Simulation summary

At the DFT-PBE level, rutile titania (space group P42/mnm) (+1.2% [001] uniaxial strain) (remark: without LO-TO splitting) shows a highest optical phonon frequency at Γ of 768 cm⁻¹. As measured, unstrained TiO2 (rutile, P42/mnm) has a highest zone-centre phonon of 826 cm⁻¹ (Raman). According to DFT (LDA), SnSi4CGe4 (space group Cm) (ε_biax = +0.8% in the (001) plane) has a computed VBM–CBM gap of 0.0 eV. At the optB86b-vdW level, ZnSiN2 (space group P-6m2) shows a N(EF) of 0.270 states/eV per atom and a mean magnitude of the group velocity on the Fermi surface of 5.136 10⁵ m/s. At the DFT-PBEsol level, 2H-carborundum shows a static dielectric constant κ of 11. Experimentally, SiC (6H, P63mc) has a static permittivity of 9.66. At the PBE+D3(BJ) level, WMoS3Te (space group P3m1) (ε_biax = +3% in the (0001) plane) (remark: doubtful: the gap is so narrow that the bands may be crossed or inverted) shows a computed VBM–CBM gap of 0.0 eV. According to DFT-PBE, CdSnO3 (space group R32) (+3% biaxial strain in the (11-20) plane, other dimensions held) has a mean NN distance of 2.166 Å, a shortest Cd nearest-neighbour distance of 2.258 Å and a maximum first-shell bond length around cadmium of 2.645 Å. At the HSEsol level, Cd2Zn3Se4Te (space group Imm2) (+3% biaxial strain in the (001) plane, other dimensions held) shows a computed minimum direct energy gap of 1.144 eV. At the DFT-PBE level, K2TaSbO6 (space group P4/mmm) shows a compression modulus of 164 GPa. According to DFT-PBEsol, praseodymium cadmium titanium oxide (Pr2CdTiO6) (space group Fm-3m) (remark: doubtful) has a total magnetic moment per atom of 0.4 μB/atom. At the HSEsol level, cubic dirubidium hexafluoromanganate (ε_biax = +0.8% in the (111) plane) shows a computed VBM–CBM gap of 5.6 eV. At the PET-OMAD-S (machine-learned potential) level, silver(I) chromate (space group Cmcm) shows a volume of 13 Å³ per atom. In the lab, Ag2CrO4 (Pnma) shows a volume of 13.99 Å³/atom (diffraction). According to DFT-PBEsol, GeSiO4 (space group C2) (+4.5% [001] uniaxial strain) has a computed VBM–CBM gap of 4.4 eV.